{"compound": "KB3S5", "space_group": "P1", "system": "-1.2% [010] uniaxial strain", "method": "GW (G0W0 from HSE06)", "theoretical electronic band gap [eV]": 4.65}
{"compound": "Ba6SSe3Te2", "space_group": "C2/m", "method": "HSE06", "remark": "doubtful: it includes the strain energy of another functional's geometry", "E_form [eV per atom]": -2.19}
{"compound": "Al2SrTe4", "space_group": "P4/nbm", "system": "(110) biaxial strain, ε = -3%", "method": "r²SCAN", "a-axis lattice constant [Å]": 8.341, "lattice constant c [Å]": 6.536, "ρ [g/cm³]": 4.768, "mean distance to the closest neighbouring atom [Å]": 2.734, "minimum first-shell distance around Sr [Å]": 3.448, "longest Sr bond length in the first coordination shell [Å]": 3.534}
{"compound": "In2Ga2AsSb3", "space_group": "P3m1", "method": "PET-MAD-S 1.6 (machine-learned potential)", "lowest ω_opt(Γ) (< 0 if imaginary) [1/cm]": 30.26}
{"compound": "Ni4PdW", "space_group": "F-43m", "method": "GGA-PBEsol", "theoretical electronic band gap [eV]": 0.00}
{"compound": "wurtzite CdSe", "space_group": "P63mc", "method": "PET-MAD-S 1.6 (machine-learned potential)", "V/N [A^3/atom]": 28.8, "measured": "volume = 28.05 Å³/atom (diffraction)"}
{"compound": "ordered FrTlI1.5Br0.5", "space_group": "Pm", "system": "+2% [001] uniaxial strain", "method": "GGA-PBEsol", "V/N [A^3/atom]": 47.3}
{"compound": "BaZnAl3", "space_group": "I4mm", "method": "r2SCAN+SOC", "density of states within about 0.2 eV of the Fermi energy [states/eV per atom]": 0.328}
{"compound": "AuLa2Ba", "space_group": "P4mm", "method": "r²SCAN", "V/N [A^3/atom]": 36.3}
{"compound": "NbZrBa2O6", "space_group": "Fm-3m", "system": "at p = 6 GPa", "method": "r²SCAN", "a-axis lattice constant [Å]": 8.214, "ρ [g/cm³]": 6.649, "mean distance to the closest neighbouring atom [Å]": 2.201, "minimum first-shell distance around Zr [Å]": 2.092, "longest Zr bond length in the first coordination shell [Å]": 2.092, "volumetric strain [%]": -3.174}
{"compound": "ordered Zr0.5Ti0.5S2", "space_group": "Imma", "method": "WC", "theoretical electronic band gap [eV]": 0.00}
{"compound": "ordered CuIn0.5Al0.5S1.5Se0.5", "space_group": "P1", "method": "HSE06", "E_form [eV per atom]": -0.78}
{"compound": "CdBeGe2P4", "space_group": "I-4", "method": "r²SCAN", "remark": "without LO-TO splitting", "ω_max(Γ) [1/cm]": 520}
{"compound": "zinc silicon nitride (ZnSiN2)", "space_group": "P3m1", "method": "PET-MAD-S 1.6 (machine-learned potential)", "V/N [A^3/atom]": 10.4}
{"compound": "SiCN2", "space_group": "Pmn21", "system": "(001) biaxial strain, ε = +1%", "method": "GGA-PBEsol", "remark": "without LO-TO splitting", "ω_max(Γ) [1/cm]": 1149}
{"compound": "Na2AcBiSe4", "space_group": "P2/m", "method": "SOGGA11", "E_form [eV per atom]": -1.16}